* IrWO5 [Amm2]: PBE lattice constant a 3.790 Å, lattice constant b 3.947 Å, lattice constant c 12.45 Å
* Sc2GaN3 [Cmc21]: r2SCAN lattice constant a 10.73 Å, lattice constant b 6.184 Å, lattice constant c 4.574 Å
* tetragonal ordered Mg₀.₂₅Zn₀.₇₅O [P4̄m2, No. 115], O-site P (next to 4 Zn), 1 in 16: PBEsol lattice constant a 3.250 Å, lattice constant c 9.236 Å, mean distance from the doped site to its 4 nearest neighbours 2.238 Å, change in volume per atom 3.420 %
* rocksalt scandium nitride [Fm3̄m, No. 225], Sc-site Gd, 1 in 16: PBE lattice constant a 4.551 Å, mean distance from the doped site to its 6 nearest neighbours 2.348 Å, change in volume per atom 2.250 %
* tetragonal ordered Zr₀.₇₅Ti₀.₂₅N [P4/mmm, No. 123], N-site Cl (next to 1 Ti and 5 Zr), 1 in 16: r2SCAN lattice constant a 3.240 Å, lattice constant c 9.092 Å, mean distance from the doped site to its 6 nearest neighbours 2.502 Å, change in volume per atom 3.385 %
* 2H-molybdenum disulfide [P6₃/mmc, No. 194], Mo-site Sc, 1 in 8: PBE+D3(BJ) lattice constant a 3.199 Å, lattice constant c 11.93 Å, mean distance from the doped site to its 6 nearest neighbours 2.479 Å, change in volume per atom 2.090 %
* tetragonal Ge1 Hf1 O8 Si1 Zr1 [I4̄, No. 82]: PBEsol lattice constant a 4.792 Å, lattice constant c 10.45 Å
* hcp Co [P63/mmc]: PBEsol lattice constant a 2.454 Å, lattice constant c 3.961 Å [experiment: a = 2.507, c = 4.069 Å (X-ray diffraction)]
* tetragonal Ba2 Bi1 Nb1 O6 [I4/m, No. 87]: PBEsol lattice constant a 5.982 Å, lattice constant c 8.645 Å, density 7.221 g/cm³, mean distance to the nearest neighbour 2.173 Å, mean distance from Ba to its 8 nearest neighbours 2.864 Å
* rhombohedral SbI3 [R-3], Zn substituting for Sb, 1 in 8: r2SCAN+D3(BJ) lattice constant a 7.354 Å, lattice constant c 20.76 Å, mean distance from the doped site to its 6 nearest neighbours 2.855 Å, change in volume per atom -2.733 %
* B20 RhGe [P213], Sn substituting for Ge, 1 in 16: r2SCAN lattice constant a 4.924 Å, mean distance from the doped site to its 13 nearest neighbours 2.890 Å, change in volume per atom 1.154 %
* thortveitite-type indium disilicate: PBE lattice constant a 6.712 Å, lattice constant b 8.729 Å, lattice constant c 4.759 Å, density 4.862 g/cm³, mean distance to the nearest neighbour 1.731 Å, β of the conventional cell 103.0 ° [experiment: a = 6.626, b = 8.604, c = 4.707 Å (single crystal, 300 K, single-crystal X-ray diffraction, on the paper's own axes), density = 5112 kg/m³]
* trigonal Al1 Au1 Sn2 [P3̄m1, No. 164]: PBEsol lattice constant a 4.509 Å, lattice constant c 5.164 Å, density 8.425 g/cm³, mean distance to the nearest neighbour 2.733 Å, shortest distance between two atoms 2.582 Å
* monoclinic In1 N6 Sc5 [C2/m, No. 12]: PBE lattice constant a 16.68 Å, lattice constant b 3.224 Å, lattice constant c 5.573 Å, density 4.973 g/cm³, mean distance to the nearest neighbour 2.244 Å, β of the conventional cell 109.3 °
* trigonal ordered SnS₁.₅Te₀.₅ [P3m1, No. 156], Te-site P, 1 in 4: PBE+D3(BJ) lattice constant a 3.707 Å, lattice constant c 12.11 Å, mean distance from the doped site to its 3 nearest neighbours 2.568 Å, change in volume per atom -1.386 %
* tetragonal Al1 B1 N2 [P4̄m2, No. 115]: PBE lattice constant a 2.813 Å, lattice constant c 4.142 Å